Calculated properties

RuCuPtAl (F-43m); r²SCAN+SOC (remark: doubtful); density of states within about 0.2 eV of the Fermi level: 0.830 states/eV per atom; largest spin moment on one atom: 0.801 μB
α-Bi2SeO5; HSE06+D3(BJ); calculated smallest direct gap: 4.099 eV
XeF2 (I4/mmm), +1.5% uniaxial strain along [001]; r²SCAN+D3(BJ); electron effective mass: 1.64 electron masses
La2NiAs (Pnma); HSE12; density of states within about 0.4 eV of the Fermi level: 0.520 states/eV per atom
VRuNiSi3 (Pmm2); MACE-MPA-0 (machine-learned potential); shear modulus (Hill average): 34.66 GPa; Young's modulus (Hill average): 96.48 GPa; Poisson's ratio (Hill average): 0.392; longitudinal speed of sound in a polycrystal: 5.919 km/s; transverse speed of sound in a polycrystal: 2.495 km/s; elastic Debye temperature: 343.2 K
NaMoTl2F6 (Fm-3m); HSE06 hybrid DFT; lattice constant a: 8.708 Å; density: 6.455 g/cm³; mean distance to the nearest neighbour: 2.285 Å; vs measured: a = 8.649 Å (diffraction), density 6.45 g/cm³ (elpasolite, powder)
Sn4Si2TeSe (P-6m2); HSE06 hybrid DFT; calculated band gap: 0.00 eV
CoInSn (F-43m); DFT (PBEsol); calculated band gap: 0.00 eV
Cd4HgSTe4 (R3m); OFR2 (remark: doubtful: the gap is so narrow that the bands may be crossed or inverted); calculated smallest direct gap: 0.087 eV
HfNb3Mo3Al (R3); MACE-MPA-0 (machine-learned potential); formation energy: -0.07 eV per atom
CuAu-ordered InGaP2, +2.4% biaxial strain in the (001) plane, other dimensions held; GW (G0W0@PBEsol); calculated band gap: 1.27 eV; vs measured: unstrained Ga0.5In0.5P (alloy, F-43m): band gap 1.9 eV (298 K, direct, random alloy (disordered Ga/In))
TiGaBr6 (R-3); SevenNet-l3i5 (machine-learned potential) (remark: without LO-TO splitting); highest zone-center phonon: 205 cm⁻¹